β-cristobalite silicon dioxide in #122 (+1.5% isotropic strain within the (001) plane) was studied in LDA, where its volume equals 15.1 Å³ per atom. Experiment gives unstrained SiO2 (P3221) a volume of 12.56 Å³/atom (298 K, diffraction).
Within WC, Zn₂Na₂CSe in #99 (remark: doubtful: it includes the strain energy of another functional's geometry) is found to have a formation energy of -0.01 eV atom⁻¹.
Within PET-MAD-S 1.6 (machine-learned potential), Ga₂B₄N₅As in #8 (remark: doubtful: it includes the strain energy of another functional's geometry) is found to have a formation energy of -0.69 eV atom⁻¹.
Within PBEsol, Zn₅MgO₆ in #146 (+2% isotropic strain within the (0001) plane) is found to have an out-of-plane strain ε_⊥ for the (0001) orientation of -2.213 %.
Na₆NBi in #187 was studied in PET-MAD-S 1.6 (machine-learned potential) (remark: without LO-TO splitting), where its highest-frequency Γ mode without LO–TO splitting equals 281 cm^-1.
An ultrathin sheet of Bi₂SeTe₂ was studied in PBE, where its electron affinity equals 4.48 eV.
AgSe3 in P4/mmm was studied in LDA, where its formation energy equals 0.10 eV atom⁻¹.
ReRu4Ir3 in P3m1 (-3% biaxial strain in the (11-20) plane) was studied in PBE, where its DOS within ~0.2 eV of E_F equals 0.711 states/eV per atom.
V₂Ti₃CN₄ in #160 was studied in PET-MAD-S 1.6 (machine-learned potential) (remark: without LO-TO splitting), where its highest-frequency Γ mode without LO–TO splitting equals 669 cm^-1.
α-tin monoselenide was studied in rev-vdW-DF2, where its volume equals 27.2 Å³ per atom. In the lab, SnSe (Fm-3m) shows a volume of 27.27 Å³/atom (diffraction).
Within LDA, ZrGeSi₂O₈ in #10 (-1% isotropic strain within the (100) plane) is found to have a hole effective mass (harmonic mean over directions) of 1.601 m_e.
Ga₃Ag₂ in #164 was studied in r2SCAN, where its volume equals 18.7 Å³ per atom.
Pb3NP in Pm-3m was studied in MACE-MPA-0 (machine-learned potential) (remark: doubtful: the cell is unstable against strain in DFT), where its Voigt–Reuss–Hill shear modulus equals 14.08 GPa, its E_VRH equals 38.43 GPa, its elastic constant C11 equals 83.36 GPa, its elastic constant C12 equals 29.41 GPa, its elastic constant C44 equals 8.82 GPa and its Poisson's ratio from the Hill-averaged bulk and shear moduli equals 0.365.
GaInSb₂ in #156 was studied in PBEsol, where its lowest optical phonon frequency at Γ (imaginary shown as negative) equals 31.18 cm^-1.
Co3Pd in Imm2 (-2% uniaxial strain along [100]) was studied in PBEsol, where its a-axis lattice constant equals 2.517 angstrom, its b equals 8.225 angstrom, its cell length c equals 4.427 angstrom, its mass per unit volume equals 10.26 g/cc, its mean nearest-neighbour distance equals 2.482 angstrom and its distance from palladium to the closest atom in its first coordination shell equals 2.511 angstrom.
Within LDA, AlIn3As4 in Cm is found to have a formation energy of -0.25 eV atom⁻¹.
GeSi₂P₄ in #11 was studied in PBE, where its volume equals 23.0 Å³ per atom.
NbW₂Si₆ in #12 was studied in PET-OMat-S (machine-learned potential), where its formation energy equals -0.37 eV atom⁻¹.
Within PBEsol, NiSrBaAsO₆ in #216 (under uniaxial strain of +1% in the [001] direction) is found to have a volume of 11.6 Å³ per atom.
CdMg3S2Se2 in Cmm2 (+1.5% biaxial strain in the (001) plane, other dimensions held) was studied in PBE, where its theoretical minimum direct energy gap equals 2.131 eV.
FePt2In in P4/mmm was studied in PBE, where its a-axis lattice constant equals 4.043 angstrom and its cell length c equals 3.914 angstrom.
CuPt-ordered AlInP₂ in #160 was studied in PBE, where its energy per atom referenced to the P4̄m2 atomic arrangement equals 14.80 meV/atom.
Within rev-vdW-DF2, W₂Se₃Te in #156 (+2% isotropic strain within the (0001) plane) is found to have an a-axis lattice constant of 3.426 angstrom, a cell length c of 13.23 angstrom, a mass per unit volume of 9.042 g/cc, a mean nearest-neighbour distance of 2.595 angstrom, a distance from tellurium to the closest atom in its first coordination shell of 2.727 angstrom and a maximum distance from Te to its first-shell neighbors of 2.727 angstrom.
Within PBEsol, RbSr3AsSe2 in P4/mmm (-2% biaxial strain in the (001) plane) is found to have a DOS within ~0.2 eV of E_F of 0.241 states/eV per atom, a strain energy of 8.059 meV/atom and a mean in-plane stress σ_∥ (positive = tensile) of -1.703 GPa.
Mn5FeSn2 in Amm2 (-2.4% biaxial strain in the (010) plane) was studied in rev-vdW-DF2, where its DOS within ~0.2 eV of E_F equals 0.849 states/eV per atom, its spin polarisation of the electronic states near the Fermi level equals 17.15 % and its maximum local spin moment equals 1.680 μ_B.
CuAl in #166 (uniaxial ε_[0001] = +2.4%, ε_⊥ = 0) was studied in PW91, where its lowest optical phonon frequency at Γ (imaginary shown as negative) equals 155.2 cm^-1.
PtRuBe₂ in #123 (shear strain of +3.6% between the [100] and [001] directions) was studied in PBEsol (remark: without LO-TO splitting), where its highest-frequency Γ mode without LO–TO splitting equals 520 cm^-1.
zinc-blende gallium(III) nitride in #216 was studied in TPSS, where its volume equals 11.6 Å³ per atom. As measured, GaN (P63mc) has a volume of 11.52 Å³/atom (diffraction).
Sn₂AuPd₅ in #38 (pressurized to 8 GPa) was studied in PBE, where its DOS within ~0.2 eV of E_F equals 0.350 states/eV per atom.
MoW₃ in #166 was studied in PBEsol, where its DOS within ~0.2 eV of E_F equals 0.493 states/eV per atom and its mean carrier speed at the Fermi energy equals 7.733 10⁵ m/s.
Within PBE, Zn₃MgS₄ in #156 is found to have a formation energy of -0.97 eV atom⁻¹.
Within PBEsol, TiWHf₂O₈ in #6 (under biaxial strain of -2.4% in the (001) plane, other dimensions fixed) is found to have a total magnetic moment per atom of 0.00 μB per atom.